First-principles data

PBEsol run on In3P2As in P3m1 finished: atomic volume = 26.3 Å3/atom
PET-MAD-S 1.6 (machine-learned potential) run on B₃V₃N₈ in P-6 finished: atomic volume = 9.6 Å3/atom
r2SCAN run on Ga₂Al₂SbPAs₂ in Aem2, (010) biaxial strain, ε = -1.5% finished: atomic volume = 23.1 Å3/atom
MACE-MPA-0 (machine-learned potential) run on TaGeSi in I4mm finished: atomic volume = 15.5 Å3/atom
PBE run on NiMn₂Se₄ in Fd-3m (remark: doubtful) finished: atomic volume = 19.5 Å3/atom
PBE run on ZnBiF₆ in R-3 finished: atomic volume = 17.1 Å3/atom
PBE run on Pd₂In₃ in P-3m1 finished: atomic volume = 20.7 Å3/atom
RPBE run on MgGeN₂ in P2₁/c, (010) biaxial strain, ε = +1% finished: atomic volume = 13.3 Å3/atom
PBE run on Sr₂NbAgO₆ in Fm-3m finished: atomic volume = 13.8 Å3/atom
SevenNet-0 (machine-learned potential) run on CoPd in R-3m finished: atomic volume = 13.5 Å3/atom
LDA run on BN in P-6m2 finished: atomic volume = 8.4 Å3/atom [observed: BN (F-43m): volume 5.91 Å³/atom (diffraction)]
PET-OMat-S (machine-learned potential) run on Ga-II in I-43d, uniaxial strain ∥ [111]: -1.6% finished: atomic volume = 19.2 Å3/atom [observed: unstrained Ga (Cmcm): volume 18.68 Å³/atom (257 K, diffraction)]
PBEsol run on Hf₂ZrGeSi₂N₈ in C2, uniaxial strain ∥ [010]: +1% finished: atomic volume = 11.9 Å3/atom
GFN1-xTB (tight binding) run on Al2PAs in R3m, +1% biaxial strain in the (0001) plane finished: atomic volume = 21.8 Å3/atom
r²SCAN+D3(BJ) run on BiSbTe3 in P3m1, +1.5% uniaxial strain along [11-20] finished: atomic volume = 33.9 Å3/atom
PET-MAD-S 1.6 (machine-learned potential) run on Nb7Co6 in R-3m, +2% biaxial strain in the (0001) plane finished: atomic volume = 14.6 Å3/atom
PBE run on InAlPSb in P3m1, (11-20) biaxial strain, ε = -3% finished: atomic volume = 27.0 Å3/atom
PBE run on beta-FeB in Pnma finished: atomic volume = 8.0 Å3/atom [observed: volume 8.23 Å³/atom (300 K, diffraction)]
PBE run on Mg₂PCl in R3m, (0001) biaxial strain, ε = -2.4% finished: atomic volume = 25.4 Å3/atom
vdW-DF-cx run on Na₃AsS₃ in R3c finished: atomic volume = 22.2 Å3/atom [observed: Na3AsS3 (P213): volume 22.45 Å³/atom (diffraction)]
PBE run on Ba2Hf2O5S in Pmmm, at 9 GPa finished: atomic volume = 15.7 Å3/atom
PBEsol run on Ba₃ZrTi₂O₉ in P4mm, uniaxial strain ∥ [001]: +0.5% finished: atomic volume = 13.4 Å3/atom
PBE run on TlTaO₄ in Cmc2₁, (001) biaxial strain, ε = +0.8% finished: atomic volume = 14.5 Å3/atom
PBE run on HgPbO₃ in R32 finished: atomic volume = 15.3 Å3/atom
PBE run on Li₂Ca₄AgCd in R-3m finished: atomic volume = 27.9 Å3/atom
PBE+D3(BJ) run on W₂TiReS₈ in P3m1 finished: atomic volume = 17.5 Å3/atom
EAM (force field) run on Fe₄Pt₃Pd in Cmmm, (010) biaxial strain, ε = +0.5% finished: atomic volume = 13.0 Å3/atom
PBE+D3(BJ) run on Sn₂GeSiO₈ in Pm, (001) biaxial strain, ε = +1.5% finished: atomic volume = 10.8 Å3/atom
Stillinger-Weber (force field) run on Cd₂HgZnS₄ in P3m1, P3m1 chemical order, 20% hetero-pairs finished: atomic volume = 23.5 Å3/atom
GFN1-xTB (tight binding) run on SiSn in Pmma, -3.6% biaxial strain in the (100) plane finished: atomic volume = 25.9 Å3/atom
SevenNet-l3i5 (machine-learned potential) run on GaSnB₂ in R-3m, under 7.5 GPa pressure finished: atomic volume = 12.8 Å3/atom
MACE-MPA-0+D3(BJ) (machine-learned potential) run on LuNbP₂I₂ in Pm, (100) biaxial strain, ε = +1.5% finished: atomic volume = 28.8 Å3/atom